Calculated properties

zinc-blende InN; DFT-r2SCAN (remark: without LO-TO splitting); top zone-centre optical mode: 459 cm^-1; vs observed: InN (F-43m): highest zone-centre phonon 457 cm⁻¹ (film, Raman scattering)
KBr2F8 (space group C2/m); r2SCAN+rVV10 (remark: has imaginary modes; without LO-TO splitting); top zone-centre optical mode: 561 cm^-1
CrO2F2 (space group P21/c); r2SCAN+rVV10 (remark: without LO-TO splitting); top zone-centre optical mode: 1091 cm^-1
FeB-type YPt; DFT-r2SCAN (remark: without LO-TO splitting); top zone-centre optical mode: 183 cm^-1
K4HgSb2 (space group R-3m); r2SCAN+rVV10 (remark: without LO-TO splitting); top zone-centre optical mode: 192 cm^-1
Rb2KCrF6 (space group I4/m); r2SCAN+U (remark: without LO-TO splitting); top zone-centre optical mode: 579 cm^-1
YRuSi (space group Pnma); DFT-r2SCAN (remark: without LO-TO splitting); top zone-centre optical mode: 354 cm^-1
KLiMnO2 (space group C2/m); r2SCAN+U (remark: without LO-TO splitting); top zone-centre optical mode: 579 cm^-1
SrLuCuS3 (space group Cmcm); DFT-r2SCAN (remark: without LO-TO splitting); top zone-centre optical mode: 308 cm^-1
LaBiO2S (space group P3m1); DFT-r2SCAN (remark: without LO-TO splitting); top zone-centre optical mode: 403 cm^-1
Ca5Sb3F (space group I4/mcm); r2SCAN+rVV10 (remark: without LO-TO splitting); top zone-centre optical mode: 309 cm^-1
MgGaAlSe4 (space group I-4); r2SCAN+rVV10 (remark: without LO-TO splitting); top zone-centre optical mode: 369 cm^-1